First-principles data

When CuPt-ordered Ga0.5Al0.5As is calculated with GFN1-xTB (tight binding), the arithmetic mean of the Voigt and Reuss shear moduli is 22.71 GPa, the E_VRH is 59.32 GPa, the C11 is 74.11 GPa, the C12 is 31.12 GPa, the C13 is 32.63 GPa and the C33 is 132.2 GPa.

When rutile SnO2 (at 5 GPa) is calculated with DFT-PBEsol, the bulk modulus B is 216 GPa. Experimentally, SnO2 (rutile, P42/mnm) at ambient pressure has a bulk modulus of 203 GPa.

When ScGe2GaSe5 (P3m1) is calculated with rVV10, the ρ_calc is 5.074 g cm⁻³, the average nearest-neighbor distance ⟨dNN⟩ is 2.711 Å, the unit-cell parameter a is 3.943 Å, the c lattice constant is 15.92 Å and the average Se-site bond length (first coordination sphere) is 2.758 Å.

We ran MACE-MPA-0 (machine-learned potential) on marcasite-type FeSe2 (Pnnm) (+3% uniaxial strain along [001]) and found that its softest optical mode frequency at q = 0 (negative if unstable) is 113.3 cm⁻¹.

We ran MACE-MPA-0 (machine-learned potential) on La2Au4AgSn (R-3m) and found that its arithmetic mean of the Voigt and Reuss shear moduli is 10.88 GPa, its E_VRH is 31.02 GPa, its C11 is 85.01 GPa, its C12 is 61.72 GPa, its C13 is 59.54 GPa and its C33 is 90.86 GPa.

When PtNi5 (C2/m) is calculated with DFT-PBEsol, the net magnetic moment μ is 0.60 μ_B/atom.

We ran DFT-PBE on PtCu2 (C2/m) (+2% biaxial strain in the (001) plane) and found that its unit-cell parameter a is 11.64 Å, its b lattice parameter is 2.779 Å, its c lattice constant is 5.233 Å, its ρ_calc is 13.08 g cm⁻³, its average nearest-neighbor distance ⟨dNN⟩ is 2.578 Å and its shortest Cu–X distance (X in the first shell) is 2.558 Å.

When BiSeCl (Pnma) is calculated with SevenNet-0 (machine-learned potential), the atomic volume is 36.0 Å3/atom.

When omega-Zr is calculated with DFT-PBEsol, the C13 is 50.90 GPa, the C33 is 205.5 GPa, the C44 is 32.81 GPa, the polycrystalline Poisson's ratio ν (Hill average) is 0.305, the longitudinal sound velocity vl (polycrystalline) is 4.886 km s⁻¹ and the isotropic aggregate VS is 2.587 km s⁻¹. Experimentally, it has a Poisson's ratio of 0.311 (ultrasonic velocities), a longitudinal speed of sound of 4.996 km/s (polycrystal, ultrasonic interferometry at about 7-11 GPa) and a transverse speed of sound of 2.616 km/s (polycrystal, ultrasonic interferometry at about 7-11 GPa).

We ran MACE-MPA-0 (machine-learned potential) on Zr2Ta3C5 (R-3m) (-3.6% biaxial strain in the (0001) plane) and found that its atomic volume is 11.3 Å3/atom.

We ran PBEsol+D3 on an ultrathin sheet of GaS and found that its in-plane ⟨Y2D⟩ is 83.15 N/m.

When In2SeS (P-3m1) is calculated with DFT (LDA) (remark: doubtful: it includes the strain energy of another functional's geometry), the ΔHf is -0.52 eV/atom.

When Pb2SnNb3O9 (P-3m1) is calculated with optB88-vdW, the DOS near EF (about ±0.4 eV) is 0.368 states/eV per atom.

We ran DFT-PBEsol on MnVO3 (R-3) (at 6 GPa) and found that its maximum local spin moment is 3.816 μ_B.

When NiSi (F-43m) (at 12 GPa) is calculated with DFT-r2SCAN, the atomic volume is 15.2 Å3/atom. When NiSi (Pnma) at ambient pressure is measured, the volume is 12.09 Å³/atom (diffraction).

When CsInMoWO8 (P3m1) is calculated with DFT-PBE, the C33 is 16.77 GPa, the C44 is 11.09 GPa, the polycrystalline Poisson's ratio ν (Hill average) is 0.244, the longitudinal sound velocity vl (polycrystalline) is 3.086 km s⁻¹, the isotropic aggregate VS is 1.795 km s⁻¹ and the Debye temperature from elastic constants is 213.0 K.

When an ultrathin sheet of ordered In0.5Ga0.5Se0.75Te0.25 (+1.5% biaxial strain in its plane) is calculated with DFT-PBEsol, the theoretical lowest direct band-gap energy E_dir is 1.101 eV.

When Pt3S2Se4 (P3m1) (+0.5% biaxial strain in the (0001) plane) is calculated with r2SCAN+D3(BJ)-ATM (remark: doubtful: it relaxed to a cell whose proportions differ from the given one's by over 8%), the atomic volume is 20.6 Å3/atom.

When Tm2MnB2 (Pnma) is calculated with DFT-PBE, the ΔHf is -0.11 eV/atom.

We ran PBE+D3 on InAlC (F-43m) and found that its atomic volume is 16.6 Å3/atom.

When ZnSiO3 (R32) (+2% biaxial strain in the (0001) plane) is calculated with DFT-PBE, the theoretical energy gap is 2.66 eV.

When FeCoPdRu (Pmmm) is calculated with DFT-PBE, the net magnetic moment μ is 1.05 μ_B/atom.

When AlTaO4 (Pc) is calculated with MACE-MPA-0 (machine-learned potential) (remark: doubtful: it relaxed to a cell whose proportions differ from the given one's by over 8%), the ΔHf is -3.07 eV/atom.

When pyrochlore Lu2Zr2O7 (Fd-3m) is calculated with DFT-PBEsol, the theoretical energy gap is 2.20 eV.